First-principles data

mBJ run on Ge1 In1 S3 (C2/m) finished: calculated lowest direct band-gap energy E_dir = 1.551 eV
GGA-PBEsol run on Ag2 Ba1 O3 Se1 Si1 (Cmm2) finished: calculated lowest direct band-gap energy E_dir = 0.479 eV
HSE run on CdZrN2 (I41/amd), +1% uniaxial strain along [001] finished: calculated lowest direct band-gap energy E_dir = 2.639 eV, energy relative to the unstrained structure = 0.416 meV atom⁻¹, longitudinal stress in uniaxial tension (+) or compression (−) = 1.160 GPa
HSE12 run on α-PbO2 (Pbcn) finished: calculated lowest direct band-gap energy E_dir = 0.458 eV
HSEsol run on Mg4Hg2S5Se (P3m1) finished: calculated lowest direct band-gap energy E_dir = 1.152 eV
DD-r²SCANH run on C12H16NiO2S8 (P-1) finished: calculated lowest direct band-gap energy E_dir = 1.473 eV
PBE0 run on Se1 Sn2 Te3 Zn2 (P3m1) finished: calculated lowest direct band-gap energy E_dir = 1.863 eV
rev-vdW-DF2 run on C14H12N2S4 (P-1), pressure: 4 GPa finished: calculated lowest direct band-gap energy E_dir = 0.739 eV
HSE06+D3(BJ) run on C12H18Cd2Cl4N6Se2 (P-1) finished: calculated lowest direct band-gap energy E_dir = 3.666 eV, VRH shear modulus G = 4.93 GPa, Hill-averaged Young's modulus = 13.14 GPa, ν (Hill average) = 0.334
HSEsol run on oxygen difluoride (Pnma), pressure: 4 GPa finished: calculated lowest direct band-gap energy E_dir = 5.034 eV
rVV10 run on YBrClI (P-1), -1% uniaxial strain along [010] finished: calculated lowest direct band-gap energy E_dir = 2.400 eV
vdW-DF-cx run on orthorhombic I (Cmce) finished: calculated lowest direct band-gap energy E_dir = 0.880 eV; vs lab value: band gap = 1.3 eV